Simulation summary

Formula & Symmetry & Case & measured & Theory & Remark & Result \\
\hline
orthorhombic Pb$_{2}$OFCl & Cmme & (110) surface, film 5.3 angstroms in thickness & - & HSE & - & computed direct band gap 4.059 eV \\
cubic Li$_{3}$Ag & Fm$\bar{3}$m & - & - & PBE+D3 & - & density of states N(E) averaged over approximately E$_{F}$ ± 0.4 eV 0.356 states/eV per atom \\
cubic Mn (manganese) & Fm$\bar{3}$m & (111) surface, film 18.2 angstroms in thickness & bulk Mn (phase not stated): band gap 0 eV (a metal, no gap) & revPBE & doubtful & computed band gap E$_{g}$ 0.0 eV \\
monoclinic Ti$_{5}$C$_{2}$N$_{3}$ & C2/m & - & - & PET-MAD-S 1.6 (machine-learned potential) & without LO-TO splitting & highest Γ-point phonon frequency 623 cm^-1 \\
MgAl2TiO6 & P-3m1 & neutral Mg vacancy, 40-atom cell, from the pure elements & - & r²SCAN & - & defect formation energy 10.2 eV \\
trigonal SnHfS$_{4}$ & P3m1 & substitutional P on the S site (P$_\text{S}$) (site 1 of 4), on 1 of 16 sublattice sites & - & DFT-LDA & doubtful & M$_{tot}$ per cell 0.140 Bohr magnetons; largest local spin magnetic moment μ$_{spin}$ 0.017 Bohr magnetons \\
ZrO2 & P42/nmc & (100) surface, 9.1 Å film & ZrO2 (phase not stated): electron affinity 2.07 eV & PBE0@PBE & - & electron affinity (EA) 1.2 eV \\
wurtzite Si$_{0.5}$Ge$_{0.5}$ & - & (10$\bar{1}$0) surface, H-terminated 6.8 Å slab & Si0.5Ge0.5 (alloy, amorphous): optical gap 1.43 eV (film, hydrogenated a-Si,Ge:H, about 50 at.% Ge, magnetron sputtered, Tauc plot) & GLLB-SC & - & computed band gap E$_{g}$ 1.7 eV \\
antifluorite diiridium phosphide & - & (111) surface, film 9.7 angstroms in thickness & - & r2SCAN+rVV10 & doubtful: it includes the strain energy of another functional's geometry & surface energy γ 2.4 J m⁻² \\
Al & Fm-3m & - & - & SCAN & doubtful: the k-mesh, or the interpolation on it, may be too coarse & density of states N(E) averaged over approximately E$_{F}$ ± 0.4 eV 0.399 states/eV per atom \\
beta-calcium digermanide & - & (11$\bar{2}$0) surface, film 8.0 angstroms in thickness & - & GGA-PBEsol & doubtful & workfunction 3.7 eV \\
Ni4InSb & P-6m2 & - & - & PET-OMat-S (machine-learned potential) & - & bulk modulus B 144 GPa \\
orthorhombic Al$_{2}$In$_{2}$Ba & Imm2 & substitutional Si on the Al site (Si$_\text{Al}$) (4-fold site), 10% Si doping & - & GGA-PBE & - & density of states N(E) averaged over approximately E$_{F}$ ± 0.4 eV 0.325 states/eV per atom \\
SnSSe & P-3m1 & P substituting for Se, under -0.8% of biaxial strain in the (0001) plane (on the ordered crystal's own axes), 1 in 8 & - & HSE & - & computed energy separation between the highest filled and lowest empty states 0.000 eV \\
Si2CGe & R3m & (11-20) surface, 10.0 Å film & - & GGA-PBEsol & - & mean nearest-neighbor separation 2.020 Å; slab thickness between the outermost nuclei 10.21 Å; shortest interatomic contact 1.833 Å \\
hexagonal TaMoS$_{4}$ & P$\bar{6}$m2 & neutral Mo vacancy defect (v$_\text{Mo}$), supercell size: 24 atoms, reference: pure elements & - & PET-OMat-S (machine-learned potential) & doubtful: it includes the strain energy of another functional's geometry & defect formation energy 6.5 eV \\
layered perovskite potassium tetrafluoromanganate(II) & - & (001) surface, film 13.1 angstroms in thickness & - & GGA-PBEsol & - & surface energy γ 0.2 J m⁻² \\
orthorhombic Na$_{2}$TeO$_{3}$ (sodium tellurite) & Pma2 & (100) surface, film 5.3 angstroms in thickness & - & r²SCAN & - & surface energy γ 0.4 J m⁻² \\
matlockite-type BaFI & P4/nmm & (100) surface, 13.8 Å film & - & GGA-PBEsol & - & electron affinity (EA) 1.4 eV \\
tetragonal NiCo$_{2}$Fe$_{3}$ & P4/mmm & - & - & GGA-PBEsol & - & volume 11 Å^3/atom \\
tetragonal ordered Ta$_{0.5}$Nb$_{0.5}$Se$_{4}$ & P422 & - & - & SevenNet-0 (machine-learned potential) & - & isotropic shear modulus μ (Hill approximation) 10.70 GPa; E$_{Hill}$ 28.17 GPa; elastic stiffness constant C$_{11}$ 39.25 GPa; elastic stiffness constant C$_{12}$ 24.92 GPa; elastic stiffness constant C$_{13}$ 6.66 GPa; elastic stiffness constant C$_{33}$ 77.90 GPa \\
rhombohedral AuNiMn$_{2}$Sb$_{2}$ & R3m & neutral Mn vacancy defect (v$_\text{Mn}$) (4-fold site), 24-site supercell & - & DFT-LDA & - & density of states N(E) averaged over approximately E$_{F}$ ± 0.4 eV 0.319 states/eV per atom; near-E$_{F}$ spin polarization 39.87 %; M$_{tot}$ per cell 29.03 Bohr magnetons; largest local spin magnetic moment μ$_{spin}$ 3.938 Bohr magnetons \\
bcc indium & - & (110) surface, film 8.1 angstroms in thickness & In (phase not stated): mean surface energy 0.674 J/m² (high temperature, printed temperature unit doubtful) & GGA-PBE & - & surface energy γ 0.3 J m⁻² \\
bcc iron & Im$\bar{3}$m & (111) surface, film 5.6 angstroms in thickness & - & optB88-vdW & - & net magnetic moment μ 2.4 μB/atom \\
lime (calcium oxide) & - & (110) surface, film 8.6 angstroms in thickness & bulk CaO (NaCl type, Fm-3m): band gap 7.0 eV (approximate value) & HSE06@PBE & - & computed band gap E$_{g}$ 3.4 eV \\
orthorhombic ordered In$_{0.2}$Ga$_{0.4}$Al$_{0.4}$As & Imm2 & (010) surface, film 6.1 angstroms in thickness & - & TPSS & doubtful: the gap is so narrow that the bands may be crossed or inverted & computed direct band gap 0.647 eV \\
trigonal InAgAu$_{3}$ & P3m1 & neutral In on the Au site (In$_\text{Au}$) (next to 3 Ag, 6 Au and 2 In), 30-site supercell & - & DFT-LDA & - & average outward breathing displacement of the defect's nearest neighbours 0.046 Å; maximum host-atom displacement Δr$_{max}$ 0.565 Å \\
orthorhombic MgGeN2 & Pna21 & (100) surface, 13.9 Å film & MgGeN2 (Pna21): band gap 4.28 eV (film, optical transmittance) & HSE06@PBE & - & computed direct band gap 2.582 eV \\
trigonal ordered Cd$_{0.5}$Zn$_{0.5}$S$_{0.5}$Se$_{0.5}$ & P3m1 & - & - & PET-OMAD-S (machine-learned potential) & - & volume 23 Å^3/atom \\
cubic ReSTe & F$\bar{4}$3m & (001) surface, film 15.0 angstroms in thickness & - & SevenNet-l3i5+D3(BJ) (machine-learned potential) & - & surface energy γ 0.8 J m⁻² \\
hexagonal TaSe$_{2}$ (tantalum diselenide) & P6$_{3}$/mmc & substitutional As on the Se site (As$_\text{Se}$), on 1 of 16 sublattice sites & - & PBE+D3(BJ) & - & lattice parameter along the a axis 3.424 Å; unit cell dimension c 12.59 Å; average of the 3 shortest interatomic distances from the doping site 2.577 Å; per-atom volume change ΔV/V$_{0}$ -0.615 % \\
rhombohedral BiSbTe$_{3}$ & R3m & two-dimensional structure, 1L & - & PBE+D3(BJ) & doubtful & electron affinity (EA) 4.3 eV \\